Calculated properties

Within PBEsol, CrAl₃Ga (R3̄m) is found to have a Debye temperature (elastic) of 544.0 K.

Within PET-OMAD-S (machine-learned potential), bcc molybdenum (+0.8% (111) biaxial strain) is found to have a V/N of 15.4 Å3/atom. When unstrained Mo (Im-3m) is measured, the volume is 15.57 Å³/atom (diffraction).

Within HSEsol, cuprous nitrate (CuNO₃) (R3̄c) (remark: without LO-TO splitting) is found to have a highest optical phonon frequency at Γ of 1405 cm^-1.

geikielite (magnesium titanium trioxide) (R3̄) was studied in r²SCAN+D3(BJ), where its mean electronic dielectric constant ε∞ equals 4.385, its direction-averaged n(0) equals 2.094 and its birefringence n∥ − n⊥ relative to the optic axis equals -0.272. In experiments on it, the refractive index is 2.19 (geikielite (hexagonal), mean index).

Within PBEsol, LaAu₄In₂ (I4/mmm) is found to have a bulk modulus B0 of 110 GPa.

Within LDA, RuLiZn₂ (P4/mmm) (remark: doubtful) is found to have a mean Fermi velocity ⟨vF⟩ of 5.158 10⁵ m/s.

Within Stillinger-Weber (force field), ordered HgS₀.₅Se₀.₅ (P6₃mc) (remark: without LO-TO splitting) is found to have a highest optical phonon frequency at Γ of 339 cm^-1.

Within r²SCAN+rVV10, WMo3Te8 (Imm2) (+3% biaxial strain in the (010) plane) is found to have an a-axis length of 3.648 angstrom, a unit cell dimension b of 27.94 angstrom, a unit-cell parameter c of 6.319 angstrom, a calculated density of 7.697 g/cm³, a mean nearest-neighbor separation of 2.742 angstrom and a shortest Mo–neighbor distance in the first coordination shell of 2.743 angstrom.

Within MACE-MPA-0 (machine-learned potential), V₂MoO₈ (Cmm2) (uniaxial strain ∥ [100]: +2%) is found to have a strain energy of 3.290 meV/atom and a σ (uniaxial, tension positive) of 3.833 GPa.

Within PBEsol, TiGe₃O₈ (P2/m) is found to have a V/N of 9.7 Å3/atom.

Within r2SCAN, Mo2GaC (C2/m) is found to have a V/N of 13.5 Å3/atom.

Within PBEsol, KLi₂PO₃S (Cm) is found to have a static εr of 8.5.

Within WC, Si₂CGe (P4̄m2) (uniaxial strain ∥ [100]: -0.5%) is found to have an electronic density of states near the Fermi level (within about 0.2 eV) of 0.100 states/eV per atom.

Within r2SCAN, InCdBiBr₄Cl₂ (C2) is found to have a hole conductivity effective mass (directional harmonic mean) of 0.761 m₀, a highest Gamma-point phonon wavenumber of the calculated cell of 198.4 cm^-1 and a mixing energy relative to InCdBiCl₆ and InCdBiBr₆ in the P312 structure of 0.376 meV/atom.

Within HSE06, ZrRu4Zn2Ge (P4/mmm) is found to have an E_f of -0.38 eV atom⁻¹.

Au₄Ni₃ (I4/mmm) was studied in r2SCAN, where its min. optical phonon freq. at Γ (imag. as negative) equals 41.21 cm^-1.

ordered Mg₀.₄Cd₀.₄Hg₀.₂Te (Imm2) was studied in r2SCAN, where its a-axis length equals 4.629 angstrom, its unit cell dimension b equals 23.09 angstrom, its unit-cell parameter c equals 6.490 angstrom, its calculated density equals 5.322 g/cm³ and its mean nearest-neighbor separation equals 2.810 angstrom.

MgY₂Al (Immm) was studied in r2SCAN, where its a-axis length equals 5.208 angstrom, its unit cell dimension b equals 5.211 angstrom, its unit-cell parameter c equals 7.370 angstrom, its calculated density equals 3.804 g/cm³, its mean nearest-neighbor separation equals 3.190 angstrom and its average nearest-neighbor distance around Al (CN = 8) equals 3.191 angstrom.

Within r2SCAN, dinickel silicide (Ni₂Si) (P6̄2m) is found to have an E_f of -0.53 eV atom⁻¹. In experiments on Ni2Si (anti-PbCl2 type, low-temperature form, Pnma), the formation enthalpy is -132 kJ/mol, or -0.455 eV/atom (298 K).

InGaSe2 (R3m) was studied in rVV10, where its min. optical phonon freq. at Γ (imag. as negative) equals 18.99 cm^-1.

Within r2SCAN, α-cadmium(II) sulfate (Pmn2₁) (at a pressure of 2 GPa) is found to have a V/N of 11.9 Å3/atom. Measurements on CdSO4 (Pmn21) at ambient pressure find a volume of 12.12 Å³/atom (diffraction).

Nb2Pd (I4/mcm) (-1.6% biaxial strain in the (001) plane) was studied in PBEsol, where its electronic density of states near the Fermi level (within about 0.2 eV) equals 1.121 states/eV per atom, its strain energy equals 10.26 meV/atom and its half-trace of the in-plane stress tensor (compression negative) equals -6.271 GPa.

BaLaZn₂Sn₂ (P3̄m1) was studied in HSE06, where its electronic density of states near the Fermi level (within about 0.2 eV) equals 0.395 states/eV per atom, its Voigt–Reuss–Hill shear modulus equals 33.70 GPa, its polycrystalline Young's modulus (Hill) equals 81.97 GPa, its C11 equals 110.0 GPa, its C12 equals 19.85 GPa and its C13 equals 29.96 GPa.

β-molybdic oxide (P2₁/c) was studied in LDA (remark: doubtful: it includes the strain energy of another functional's geometry), where its E_f equals -2.30 eV atom⁻¹. Experiment gives MoO3 (Pnma) a formation enthalpy of -745.3 kJ/mol (298 K, Kubaschewski thermochemical tables).